Simulation summary

Task: estimate the HSE06 hybrid DFT result for anti-Ruddlesden–Popper Ca4As2O.
Answer: calculated bandgap 1.94 eV

Task: estimate the r2SCAN meta-GGA result for NbZrCN in Pmm2.
Answer: calculated bandgap 0.00 eV

Task: estimate the HSE06@PBE result for GeSi2N4 in P21/m ((001) in-plane biaxial strain of +1.6%).
Answer: calculated bandgap 4.77 eV

Q: What does DFT-LDA give for ZnSe in R3m (using the ZnS cell parameters)?
A: The calculated bandgap is 2.25 eV.
In the lab, unstrained ZnSe (F-43m) shows a band gap of 2.6 eV (0 K).

Q: What does DFT (PBE) give for MnCuSb in I-4m2 (uniaxial [100] strain of -1.5%)?
A: The calculated bandgap is 0.00 eV.
When unstrained MnCuSb (F-43m) is measured, the band gap is 0 eV (a metal, no gap).

Q: What does HSE06 hybrid DFT give for SnHfSe4 in Cmmm?
A: The calculated bandgap is 0.00 eV.

Q: What does PBE0@PBE give for Zn3CdMg2O6 in Pmmm ((001) in-plane biaxial strain of +1.6%)?
A: The calculated bandgap is 3.18 eV.

Task: estimate the SCAN result for Al3LuLa2O9 in Cmmm (at 6 gigapascals).
Answer: calculated bandgap 3.85 eV

Task: estimate the vdW-DF2 result for CuLi2S2 in P-4m2 (P-4m2 configuration, 67% heteroatomic pairs).
Answer: calculated bandgap 0.00 eV

Task: estimate the r2SCAN meta-GGA result for CoRuMoTi3 in P4mm.
Answer: calculated bandgap 0.00 eV

Task: estimate the PBE0@PBE result for AlLuLa2O6 in C2/m (uniaxial [010] strain of -2.4%).
Answer: calculated bandgap 6.71 eV

Task: estimate the LAK result for 1T-TiTe2 in P-3m1.
Answer: calculated bandgap 0.00 eV
As measured, TiTe2 (P-3m1) has a band gap of 0 eV (metallic, no gap).

Q: What does DFT (PBEsol) give for CrB-type CaSi in Cmcm (at 6 GPa)?
A: The calculated bandgap is 0.00 eV.

Q: What does DFT (PBE) give for Ba2CoMoO6 in Fm-3m (at 4.5 GPa)?
A: The calculated bandgap is 0.00 eV.

Q: What does HSE06@PBE give for KNaGa2O4 in C2/m?
A: The calculated bandgap is 4.67 eV.

Q: What does vdW-DF-cx give for MnCl2 in C2/m (uniaxial [100] strain of +2%, laterally clamped)?
A: The calculated bandgap is 1.85 eV.